Computed values

* magnesium lanthanum nickel silicide MgLaNi2Si2 in P-3m1, (11-20) face, 8.2 Å film: HSE06 hybrid DFT DOS near EF (about ±0.2 eV) 0.544 states/eV per atom
* lanthanum nickel silver silicide LaNiAgSi2 in P4/nmm, (100) face, 4.2 Å film: r²SCAN+rVV10 vacuum work function 3.1 eV
* Co-Ni-Cu compound Co2Ni3Cu2 in I4mm, (100) face, 4.9 Å film: r2SCAN meta-GGA net magnetization 0.9 μB/atom
* yttrium indium phosphide Y2InP in R-3m, neutral vacancy on the P sublattice, 28-atom cell: r2SCAN meta-GGA DOS near EF (about ±0.4 eV) 0.489 states/eV per atom
* Mg-Au-In compound Mg2AuIn in P4/mmm, Cu incorporated on the Mg sublattice, 1 in 16: HSE06 hybrid DFT DOS near EF (about ±0.4 eV) 0.299 states/eV per atom
* niobium vanadium boride NbV3B4 in Cm: r2SCAN meta-GGA average distance d_avg from Nb to the 7 nearest atoms 2.329 Å, average distance d_avg from V to the 7 nearest atoms 2.300 Å
* cesium silver chloride CsAgCl2 in Cmcm: r2SCAN meta-GGA cell length a 4.414 Å, length of lattice vector b 19.26 Å, cell length c 5.646 Å, crystal density 4.314 g cm⁻³, mean NN distance 2.797 Å, minimum atomic pair distance r_min 2.530 Å [observed: a = 4.374, b = 19.199, c = 5.685 Å (diffraction, on the paper's own axes)]
* GeO2 (germania) in Pnma, Ga incorporated on the Ge sublattice, 1 in 8: r2SCAN meta-GGA total spin magnetic moment of the cell 0.999 μ_B, maximum spin magnetic moment on a single atom 0.253 μ_B
* Ge1 La1 Ni2 Sb1 in P4/nmm, (110) face, 8.6 Å film: DFT (PBEsol) vacuum work function 4.1 eV
* cadmium zinc telluride Cd4ZnTe5 in Cm, (010) face, 9.0 Å film: DFT (PBEsol) CBM depth below vacuum 3.8 eV
* Co-Pt-Al compound Co2PtAl4 in C2/m: r2SCAN meta-GGA calculated energy band gap 0.0 eV
* orthorhombic tungsten diphosphide, Au incorporated on the W sublattice, 25% Au: r2SCAN meta-GGA cell length a 3.223 Å, length of lattice vector b 11.40 Å, cell length c 5.130 Å, average distance from the impurity site to the 7 nearest atoms 2.633 Å, change in cell volume per atom 6.213 %
* Ge1 Pt2 Sn1 in Pmmn: SevenNet-l3i5 (machine-learned potential) volume 19 Å³/atom
* enargite Cu3AsS4, Mn incorporated on the As sublattice, 1 in 4: r2SCAN meta-GGA (remark: doubtful: the moment doesn't fit the electron count, so bands are partly filled on this k-mesh) total spin magnetic moment of the cell 2.173 μ_B, maximum spin magnetic moment on a single atom 3.389 μ_B
* ScSeS in P21, (100) surface, 14.7 Å film: r²SCAN+D3(BJ)-ATM (remark: doubtful: the cells may differ in a second way, such as a distortion that only some of them made, so their differences needn't come from the stated change) CBM depth below vacuum 3.8 eV
* Rh-In compound Rh2In5 in C2/m, (100) face, 13.2 Å film: DFT (PBEsol) specific surface energy 1.1 J/m2
* Ti2CoZn in P4/mmm, (110) surface, 6.3 Å film: DFT (PBEsol) net magnetization 0.1 μB/atom
* HfGe2Si3N8 in R-3m: B1WC calculated largest energy gap near the Fermi level 2.209 eV, calculated HOMO-LUMO energy gap ΔEHL 2.209 eV
* Al2 As3 Ga4 P3 in Pm, Sn incorporated on the P sublattice (site 1 of 3), 1 in 6: PBEsol+D3(BJ) calculated HOMO-LUMO energy gap ΔEHL 0.000 eV
* magnesium mercury zinc sulfide MgHgZn2S4 in R3m, (11-20) face, 7.8 Å film: DFT-LDA (remark: doubtful: it includes the strain energy of another functional's geometry) specific surface energy 0.6 J/m2
* hafnium zirconium titanium nitride Hf4ZrTiN6 in P-1: HISS DOS near EF (about ±0.4 eV) 0.277 states/eV per atom
* Pd5S2 in C2/c, (001) surface, 13.4 Å film: HSEsol calculated energy band gap 0.0 eV
* In2Ga4N5As in P3, neutral N vacancy (next to 4 Ga), 36-atom cell, from the pure elements: HSE06 hybrid DFT (remark: doubtful: it includes the strain energy of another functional's geometry) formation enthalpy 3.6 eV
* Ta2WVS8 in P3m1, As substituting for S (site 6 of 8), 1 in 24: r2SCAN meta-GGA (remark: doubtful: it includes the strain energy of another functional's geometry) energy of substitution 2.0 eV
* ytterbium cadmium sulfide Yb2CdS4 in I4_1/amd: r2SCAN meta-GGA (remark: doubtful) DOS near EF (about ±0.4 eV) 3.037 states/eV per atom
* cesium lithium chromium bromide Cs2LiCrBr6 in P-3m1, (10-10) face, 12.9 Å film: r2SCAN meta-GGA mean NN distance 2.769 Å, extent of the slab's atomic coordinates along the surface normal 10.66 Å, minimum atomic pair distance r_min 2.515 Å
* As3 In4 N1 in P-4m2, neutral vacancy on the In sublattice (next to 4 As), 32-atom cell: HSE06 hybrid DFT calculated HOMO-LUMO energy gap ΔEHL 0.000 eV
* VAlO3 in P21/m, (100) surface, 14.7 Å film: HISS (remark: not the ground state; doubtful: it includes the strain energy of another functional's geometry) specific surface energy 1.7 J/m2
* MgHgTe2 in Pmn21, In substituting for Hg, 1 in 8: HSE06 hybrid DFT calculated largest energy gap near the Fermi level 1.256 eV, calculated HOMO-LUMO energy gap ΔEHL 0.000 eV
* W-Pt-Ni compound WPt3Ni in C2/c, (110) face, 8.4 Å film: HSE06 hybrid DFT (remark: doubtful: it includes the strain energy of another functional's geometry) specific surface energy 2.3 J/m2
* sodium magnesium tin selenide Na2MgSnSe4 in I-4, (100) face, 6.9 Å film: mTASK CBM depth below vacuum 3.0 eV
* silver palladium fluoride Ag2PdF4 in P2_1/c, (010) face, 8.7 Å film: DFT (PBEsol) mean NN distance 2.062 Å, extent of the slab's atomic coordinates along the surface normal 8.062 Å, minimum atomic pair distance r_min 1.961 Å